Simulation summary

1. Cu1 Rb1 Te4 (P2_12_12_1, No. 19): r²SCAN+rVV10 net magnetization 0.0 μ_B/atom
2. Al5 Cr1 H6 O12 (P2_1/m, No. 11): r²SCAN+U (remark: the magnetic order is undecided) maximum local moment m_max 2.41 μ_B, saturation magnetisation μ_0M_s 0.00 T, energetic preference for ferromagnetism over the lowest-lying alternative ordering -1 meV per magnetic atom
3. Cr1 F3 Mn1 O5 Os2 (Pmn2_1, No. 31): r2SCAN meta-GGA heat of formation -1.9 eV per atom
4. perovskite YCrO3: r²SCAN+U net magnetization 0.0 μ_B/atom
5. O11 Ti9 (P1, No. 1): r²SCAN+U net magnetization 0.1 μ_B/atom
6. EuRe4Si2 (Cmmm): DFT (PBE) heat of formation -0.3 eV per atom
7. Mg3 N4 W1 (Cmcm, No. 63): r2SCAN meta-GGA energy above the lowest-energy combination of other phases 35 meV per atom
8. Ag2 Cl5 Pd1 (P-1, No. 2): HSE06 hybrid DFT calculated minimum direct band gap 0.69 eV
9. Co1 Li4 O4 (Cmcm, No. 63): r2SCAN meta-GGA calculated minimum direct band gap 1.43 eV
10. La3Ti2O7 (I4/mmm): r2SCAN meta-GGA heat of formation -3.4 eV per atom
11. Fe8 O11 (C2, No. 5): r²SCAN+U maximum local moment m_max 3.92 μ_B, saturation magnetisation μ_0M_s 0.42 T, energetic preference for ferromagnetism over the lowest-lying alternative ordering -234 meV per magnetic atom
12. As7 Cs1 K2 (P-1, No. 2): r²SCAN+rVV10 net magnetization 0.0 μ_B/atom
13. As1 O6 Te1 Tl1 (P-31c, No. 163): HSE06 hybrid DFT calculated minimum direct band gap 3.47 eV
14. Ba1 Fe2 O4 (Ima2, No. 46), transition: Néel: r²SCAN+U fit to orders, mean field MFA antiferromagnetic transition temperature T_N by energy-mapping analysis 1286 K
15. Na2 O6 Ru1 Ta1 (P2_1/c, No. 14), double counting: following, kelvin: 600: PBEsol+DMFT at 600 K magnetic-ion share of the DMFT DOS at the gap edge where that share is smaller (0 if gapless or if a wide band sets the gap) 0.0 %
16. Cl8 S1 Te1 (Fmm2, No. 42): r²SCAN+D4 mean atomic volume 28 Å³/atom
17. Os1 V6 W1 (P4/mmm, No. 123): r2SCAN meta-GGA bulk modulus B_0 241 GPa
18. Cr1 Li1 Te2 (Fd-3m, No. 227): HSE06 hybrid DFT HSE06 band gap 0.25 eV
19. As1 Pd2 (Cmc2_1, No. 36): r2SCAN meta-GGA mass density 10.18 g cm⁻³, energy above the lowest-energy combination of other phases 1 meV per atom, cohesion energy 4.06 eV per atom, density of states at the Fermi level 0.28 per eV per atom; vs experiment: As1 Pd2 (palladoarsenide, P2/m): density 10.54 g/cm³ (X-ray density)
20. Ca1 F4 O4 P2 (C2/c, No. 15): r²SCAN+rVV10 heat of formation -2.9 eV per atom
21. Bi1 O7 P2 Rb1 (Cm, No. 8): DD-r²SCANH with spin-orbit coupling calculated band gap 6.5 eV
22. In1 S4 Tl3 (P-3m1, No. 164): r²SCAN+rVV10 heat of formation -0.5 eV per atom
23. Ca1 Ni4 Si2 (I4/mcm, No. 140): r2SCAN meta-GGA calculated band gap 0.0 eV
24. Cu3 Ti2 (I4/mmm, No. 139): r2SCAN meta-GGA mean atomic volume 14 Å³/atom; vs experiment: volume 13.77 Å³/atom (diffraction)
25. Bi1 Cs1 Mg1 (P6_3/mmc, No. 194): r²SCAN+rVV10 mass density 4.78 g cm⁻³, cohesion energy 2.22 eV per atom
26. F6 K1 Sb1 (P-31c, No. 163): r2SCAN meta-GGA mass density 3.07 g cm⁻³, energy above the lowest-energy combination of other phases 16 meV per atom, cohesion energy 3.84 eV per atom; vs experiment: F6 K1 Sb1 (cubic, Ia-3): density 3.457 g/cm³
27. Co1 Li3 Mn1 O5 (C2/m, No. 12): r2SCAN meta-GGA mean atomic volume 8 Å³/atom
28. Al4 Ni1 Y1 (Cmcm, No. 63): r2SCAN meta-GGA mean atomic volume 17 Å³/atom
29. Cu3 K1 Se2 (C2/m, No. 12): r2SCAN meta-GGA mean atomic volume 20 Å³/atom
30. As3 Au1 Mn4 Rb2 (P4/mmm, No. 123): r²SCAN+rVV10 mean atomic volume 24 Å³/atom
31. N6 S4 U5 (I4/mmm, No. 139): r2SCAN meta-GGA maximum local moment m_max 1.05 μ_B, saturation magnetisation μ_0M_s 0.21 T, absolute value of the spin polarization at E_F 100 %, energetic preference for ferromagnetism over the lowest-lying alternative ordering 7 meV per magnetic atom
32. pyrite CoS2: DFT (PBE) maximum local moment m_max 0.90 μ_B, saturation magnetisation μ_0M_s 0.28 T, absolute value of the spin polarization at E_F 97 %, energetic preference for ferromagnetism over the lowest-lying alternative ordering 31 meV per magnetic atom; vs experiment: ordered moment 0.85 μB (for Co, neutron diffraction), saturation moment per atom 0.28 μB (bulk, printed per Co atom)